Computed values

compound  space group  system  lab value  theory  remark  volume [Å³ per atom]
Nb2AsP  No. 44  biaxial ε∥ = +1.6%, (001) plane  -  PBEsol  -  16.6
TiNbCAl  No. 160  -  -  MS2  -  14.2
Ga3AlP4  Cm  -  -  PET-OMAD-S (machine-learned potential)  -  20.2
strontium titanium trioxide  No. 127  -  SrTiO3 (Pm-3m): volume 11.91 Å³/atom (diffraction)  PBEsol  -  11.9
Zr2TiMoSi8  P2  -1% uniaxial strain along [100]  -  PET-OMat-S (machine-learned potential)  -  15.1
ruthenarsenite (ruthenium monoarsenide)  -  ε_[001] = -3%, uniaxial  -  r²SCAN  -  15.2
Sn2S3Se  No. 156  -  -  PBE+D3(BJ)  -  22.3
Te  C2/m  -  Te (P3121): volume 34.00 Å³/atom (diffraction)  PBE  -  33.0
WNb  No. 65  ε_[010] = +0.75%, uniaxial  -  PBE  -  17.0
Os4AlGaO8  F-43m  -  -  PBEsol  -  11.0
Zr2N2S  No. 194  -  volume 14.47 Å³/atom (diffraction)  r²SCAN  -  14.6
ZnHg7Se3Te5  No. 160  biaxial ε∥ = +0.75%, (0001) plane  -  Stillinger-Weber (force field)  -  31.1
Al2Se2ClBr  Pmm2  -1.2% biaxial strain in the (001) plane  -  PBE+D3(BJ)  -  22.2
CdZnO2  P-4m2  -1.2% biaxial strain in the (001) plane  -  PET-MAD-S 1.6 (machine-learned potential)  -  13.8
Al2Y3  No. 136  ε_[001] = +2.4%, uniaxial  -  PBE  -  26.2
Mg4SeTe3  No. 115  -  -  PET-OMAD-S (machine-learned potential)  -  31.4
zinc silicon nitride  No. 156  ε_[0001] = -0.5%, uniaxial  -  PBE  -  10.8
Pb5S2Se2Te  No. 107  I4mm atomic arrangement with 20% mixed pairs  -  PBE  -  30.8
NaCl-type stannous selenide  -  -  volume 27.27 Å³/atom (diffraction)  PET-MAD-S 1.6 (machine-learned potential)  -  27.4
Pb8S3Se3Te2  No. 6  -  -  LDA  -  27.8
InAlN2  P3m1  +1% biaxial strain in the (0001) plane  -  PBE+D3(BJ)  -  13.2
NbSc2CaO6  No. 155  -  -  PBE  -  12.7
B2 ScRu  Pm-3m  -  volume 16.43 Å³/atom (diffraction)  PET-OMat-S (machine-learned potential)  -  16.6
In3ScN4  No. 6  -  -  r²SCAN  -  15.3
Al4As3Sb  No. 38  -  -  PBEsol  doubtful  24.5
CuPbCs2Br6  No. 225  -  -  PET-OMat-S (machine-learned potential)  -  34.7
ZnMgCl4  No. 12  biaxial ε∥ = +1.6%, (100) plane  -  PBEsol+D3  -  21.1
NaSb2NbO6  No. 99  under 1 GPa  -  MACE-MPA-0+D3(BJ) (machine-learned potential)  -  14.4
Mg3Zn4O7  Imm2  -  -  MACE-MPA-0+D3(BJ) (machine-learned potential)  -  12.0
Sn2LaLiO6  No. 121  -  -  SevenNet-0 (machine-learned potential)  -  13.1
WC-type niobium(III) nitride  No. 187  biaxial ε∥ = +2.4%, (10-10) plane  unstrained NbN (P-6m2): volume 10.44 Å³/atom (diffraction)  PBEsol  -  11.0
HfCo2SiGe  No. 57  -  -  PBE  -  13.6